Computed values

formula	symmetry	theory	result	lab value
RbPd2Br5	C2/c, #15	HSE	calculated electronic band gap 1.61 eV	-
GdAu	Cmcm, #63	r²SCAN	V/N 24.5 Å3/atom	GdAu (Pm-3m): volume = 23.35 Å³/atom (diffraction)